Computed values

Ca2 Li1 P1 Se1 (space group P4/mmm, no. 123) / DFT-r2SCAN / lattice constant a 5.414 Å / lattice constant c 4.469 Å / density 2.498 g/cm³ / mean distance to the nearest neighbour 2.679 Å / shortest distance from Ca to its first shell of neighbours 2.707 Å / longest distance from Ca to its first shell of neighbours 2.707 Å
intermetallic MnPd2 (space group C2/m, no. 12) / DFT-r2SCAN (remark: not the ground state) / lattice constant a 8.452 Å / lattice constant b 4.005 Å / lattice constant c 5.460 Å / density 9.889 g/cm³ / mean distance to the nearest neighbour 2.684 Å / β of the conventional cell 103.3 °
Al3NPAs (space group P3m1), +2% uniaxial strain along [1-100] / DFT-r2SCAN / lattice constant a 3.709 Å / lattice constant c 18.14 Å / density 3.135 g/cm³ / mean distance to the nearest neighbour 2.143 Å / shortest distance from N to its first shell of neighbours 1.885 Å / longest distance from N to its first shell of neighbours 1.886 Å
Sr2CaSnTe4 (strontium calcium tin telluride) (space group P2/m, no. 10) / DFT-r2SCAN / lattice constant a 8.030 Å / lattice constant b 4.632 Å / lattice constant c 8.045 Å / density 4.968 g/cm³ / mean distance to the nearest neighbour 3.251 Å / β of the conventional cell 109.4 °
Sr2CrNbO6 (strontium chromium niobium oxide) (space group C2/m, no. 12), +3% uniaxial strain along [010] / DFT-HSE06 (remark: not the ground state) / lattice constant a 9.568 Å / lattice constant b 5.725 Å / lattice constant c 5.527 Å / density 5.591 g/cm³ / mean distance to the nearest neighbour 2.098 Å / shortest distance from Sr to its first shell of neighbours 2.599 Å
LaI3 (lanthanum iodide) (space group Cmcm, no. 63) / r2SCAN+D3(BJ) / lattice constant a 4.434 Å / lattice constant b 14.10 Å / lattice constant c 10.09 Å / density 5.469 g/cm³ / mean distance to the nearest neighbour 3.248 Å / mean distance from I to its 2 nearest neighbours 3.267 Å [experiment: a = 4.37 Å (powder, Debye-Scherrer X-ray diffraction, on the paper's own axes), density = 5.63 g/cm³]
CuAuAg4 (space group C2/m) / DFT-r2SCAN / lattice constant a 5.002 Å / lattice constant b 8.522 Å / lattice constant c 4.973 Å / density 11.65 g/cm³ / mean distance to the nearest neighbour 2.799 Å / β of the conventional cell 111.5 °
CdHgZn2S4 (cadmium mercury zinc sulfide) (space group Cm, no. 8) / DFT-r2SCAN / lattice constant a 14.68 Å / lattice constant b 3.963 Å / lattice constant c 6.947 Å / density 5.284 g/cm³ / mean distance to the nearest neighbour 2.391 Å / β of the conventional cell 117.2 °
intermetallic SrTiPt2Al (space group I-4m2, no. 119) / DFT-r2SCAN / lattice constant a 4.200 Å / lattice constant c 11.47 Å / density 9.072 g/cm³ / mean distance to the nearest neighbour 2.713 Å
zircon-type LuPO4, -3% uniaxial strain along [001] / DFT-r2SCAN / lattice constant a 6.863 Å / lattice constant c 5.776 Å / density 6.591 g/cm³ / mean distance to the nearest neighbour 1.659 Å / shortest distance from Lu to its first shell of neighbours 2.277 Å / longest distance from Lu to its first shell of neighbours 2.288 Å [experiment: unstrained LuPO4 (I41/amd): a = 6.792, c = 5.954 Å (diffraction), density = 6.5 g/cm³ (single crystal, Ce-activated)]
Ti2Mo2Ru (space group I4/mmm) / DFT-r2SCAN / lattice constant a 3.106 Å / lattice constant c 15.71 Å / density 8.516 g/cm³ / mean distance to the nearest neighbour 2.660 Å
AlSeCl (space group P3m1) / HSE06+D3 / lattice constant a 3.782 Å / lattice constant c 6.458 Å / density 2.935 g/cm³ / mean distance to the nearest neighbour 2.197 Å / mean distance from Se to its 3 nearest neighbours 2.430 Å [experiment: AlSeCl (monoclinic, P21/m): density = 2.43 g/cm³]
Sr3Zn3BiAs2H3 (space group R3), at 7.5 GPa / DFT-HSE06 / lattice constant a 7.295 Å / lattice constant c 13.80 Å / density 6.429 g/cm³ / mean distance to the nearest neighbour 2.086 Å / shortest distance from Sr to its first shell of neighbours 2.436 Å / longest distance from Sr to its first shell of neighbours 2.478 Å
ZrSi2 (zirconium silicide) (space group Cmcm, no. 63), +3% uniaxial strain along [100] / DFT-r2SCAN / lattice constant a 3.799 Å / lattice constant b 14.73 Å / lattice constant c 3.643 Å / density 4.803 g/cm³ / mean distance to the nearest neighbour 2.590 Å / shortest distance from Si to its first shell of neighbours 2.396 Å [experiment: ZrSi2 (Cmcm): a = 3.72, b = 14.76, c = 3.67 Å (diffraction, on the paper's own axes); unstrained ZrSi2 (orthorhombic, Cmcm): density = 4.88 g/cm³ (theoretical density)]
Ga1 In4 P2 Sb3 (space group R3m, no. 160), +1% biaxial strain in the (0001) plane / DFT-r2SCAN / lattice constant a 4.435 Å / lattice constant c 53.62 Å / density 5.215 g/cm³ / mean distance to the nearest neighbour 2.633 Å / shortest distance from Sb to its first shell of neighbours 2.699 Å / longest distance from Sb to its first shell of neighbours 2.840 Å
C3 Ge1 Nb3 Sn1 (space group Pmm2, no. 25), +1% biaxial strain in the (001) plane / r2SCAN+rVV10 / lattice constant a 3.504 Å / lattice constant b 3.519 Å / lattice constant c 10.97 Å / density 6.213 g/cm³ / mean distance to the nearest neighbour 2.152 Å / shortest distance from C to its first shell of neighbours 2.032 Å
Al2 As3 In2 P1 (space group C2/m, no. 12), +3.6% biaxial strain in the (001) plane / DFT-PBEsol / lattice constant a 13.26 Å / lattice constant b 3.943 Å / lattice constant c 6.396 Å / density 5.428 g/cm³ / mean distance to the nearest neighbour 2.652 Å / shortest distance from As to its first shell of neighbours 2.698 Å
SrZnO2 (space group R-3m), -2.4% biaxial strain in the (0001) plane / DFT-HSE06 / lattice constant a 3.736 Å / lattice constant c 18.22 Å / density 4.184 g/cm³ / mean distance to the nearest neighbour 1.942 Å / shortest distance from Zn to its first shell of neighbours 1.752 Å / longest distance from Zn to its first shell of neighbours 1.752 Å
β-BiTaO4 / DFT-r2SCAN / lattice constant a 5.591 Å / lattice constant b 7.696 Å / lattice constant c 7.799 Å / density 9.229 g/cm³ / mean distance to the nearest neighbour 1.998 Å / mean distance from Bi to its 7 nearest neighbours 2.473 Å [experiment: a = 5.588 Å (neutron powder diffraction, on the paper's own axes); BiTaO4 (phase not stated): density = 9.149 g/cm³ (from XRD lattice parameters)]
CsTiO6I (space group P312), -3% biaxial strain in the (0001) plane / DFT-r2SCAN / lattice constant a 5.030 Å / lattice constant c 6.908 Å / density 4.429 g/cm³ / mean distance to the nearest neighbour 2.011 Å / shortest distance from Ti to its first shell of neighbours 1.947 Å / longest distance from Ti to its first shell of neighbours 1.947 Å
Al1 B1 Cu2 Se4 (space group I-4, no. 82), +1.5% uniaxial strain along [001] / DFT-HSE06 / lattice constant a 5.435 Å / lattice constant c 10.55 Å / density 5.123 g/cm³ / mean distance to the nearest neighbour 2.210 Å / shortest distance from Al to its first shell of neighbours 2.405 Å / longest distance from Al to its first shell of neighbours 2.405 Å
ZrPtNi4 (space group F-43m) / DFT-r2SCAN / lattice constant a 6.725 Å / density 11.38 g/cm³ / mean distance to the nearest neighbour 2.503 Å / shortest distance from Pt to its first shell of neighbours 2.786 Å / longest distance from Pt to its first shell of neighbours 2.912 Å
Ti2MoAlN2 (titanium molybdenum aluminum nitride) (space group Imm2, no. 44), at 4 GPa / DFT-r2SCAN / lattice constant a 4.097 Å / lattice constant b 4.156 Å / lattice constant c 8.288 Å / density 5.805 g/cm³ / mean distance to the nearest neighbour 2.002 Å / shortest distance from Ti to its first shell of neighbours 2.029 Å
La2YFe3Si6 (space group C2/m) / DFT-r2SCAN / lattice constant a 6.779 Å / lattice constant b 11.73 Å / lattice constant c 5.742 Å / density 5.558 g/cm³ / mean distance to the nearest neighbour 2.505 Å / β of the conventional cell 113.1 °